| Crystal | Space group | System | Functional | Remark | Volume [Å³ per atom] | experimental value |
|---|---|---|---|---|---|---|
| La2CoZrO6 | Fm-3m | - | MACE-MPA-0 (machine-learned potential) | not the ground state | 13 | - |
| Al3Fe | Pm-3m | -2.4% biaxial strain in the (110) plane | MEAM (force field) | - | 14 | - |
| Hf2Nb3 | Fmmm | +1.5% biaxial strain in the (100) plane | PBE | - | 20 | - |
| molybdenum mononitride | P63/mmc | -0.8% isotropic strain within the (0001) plane | SevenNet-l3i5 (machine-learned potential) | - | 10 | unstrained MoN (P63mc): volume 10.01 Å³/atom (diffraction) |
| NaCl-type silver(I) chloride | - | +1% isotropic strain within the (001) plane | LDA | - | 19 | unstrained AgCl (Fm-3m): volume 21.33 Å³/atom (diffraction) |
| PbCd3Se2Te2 | Pm | -2.4% isotropic strain within the (010) plane | SevenNet-l3i5 (machine-learned potential) | - | 35 | - |
| Fe3Co2Ni | Cmmm | +2% isotropic strain within the (001) plane | PBE | - | 12 | - |
| Co2Ni2GeSi3 | Pm | -1.5% biaxial strain in the (001) plane | PBE | - | 12 | - |
| NaAlHf2O6 | P4/mmm | - | PBEsol | - | 13 | - |
| bcc iron | Im-3m | - | PBE | - | 11 | volume 11.77 Å³/atom (300 K, diffraction) |
| švenekite (calcium dihydrogen arsenate) | - | - | SevenNet-0 (machine-learned potential) | - | 12 | volume 10.99 Å³/atom (diffraction) |
| Co2Pt3Ni | C2/m | -1.5% isotropic strain within the (001) plane | PBEsol | - | 13 | - |
| lithium hydrogen sulfide | Pcca | - | AM05 | - | 16 | LiHS (Ama2): volume 15.90 Å³/atom (diffraction) |
| AgCu4As3S4 | Pm | +1.5% isotropic strain within the (001) plane | PBE | - | 21 | - |
| Ti2NbN3 | Cmcm | - | PBEsol | - | 10 | - |
| TaNb2N3 | R32 | - | PBE | - | 11 | - |
| ZrTiGe2 | P-6m2 | - | LDA | - | 18 | - |
| SrZn2As2 | P-3m1 | - | PBEsol+D3 | - | 21 | - |
| Ti2WMoAl12 | I4/mmm | at p = 3 GPa | PET-MAD-S 1.6 (machine-learned potential) | - | 15 | - |
| SiZrO4 | I-4m2 | - | rigid-ion Morse (force field) | doubtful: it relaxed to a cell whose proportions differ from the given one's by over 8% | 12 | SiZrO4 (I41/amd): volume 10.97 Å³/atom (diffraction) |
| quartz (silicon dioxide) | P3221 | at p = 16 GPa | PBEsol | - | 10 | SiO2 (P3221) at ambient pressure: volume 13.03 Å³/atom (diffraction) |
| chalcopyrite copper gallium selenide | I-42d | +3% isotropic strain within the (001) plane | WC | - | 23 | unstrained CuGaSe2 (I-42d): volume 21.76 Å³/atom (293 K, diffraction) |
| cuprite copper(I) oxide | - | - | LDA | - | 12 | volume 12.96 Å³/atom (diffraction) |
| Eu2Rh5Si4 | Fmmm | - | PBE+U | - | 18 | - |
| VNiCd | Amm2 | - | PBE | - | 16 | - |
| rock salt scandium arsenide | - | - | LDA | - | 19 | volume 20.39 Å³/atom (diffraction) |
| MgHgSe2 | P63mc | - | PBE | - | 29 | - |
| PbGeP2 | R3m | - | MACE-MPA-0+D3(BJ) (machine-learned potential) | - | 26 | - |
| ZrGa2-type TiAl2 | - | - | PET-OMAD-S (machine-learned potential) | - | 16 | volume 16.09 Å³/atom (diffraction) |
| CoPdNi2Si8 | Cm | -1.6% isotropic strain within the (001) plane | PBEsol | - | 13 | - |
| CuAu-I ordered GaInAs2 | P-4m2 | - | PBEsol | - | 25 | - |
| HfO2 | P42/nmc | at 4 GPa | PET-OMat-S (machine-learned potential) | - | 11 | HfO2 (P21/c) at ambient pressure: volume 11.53 Å³/atom (diffraction) |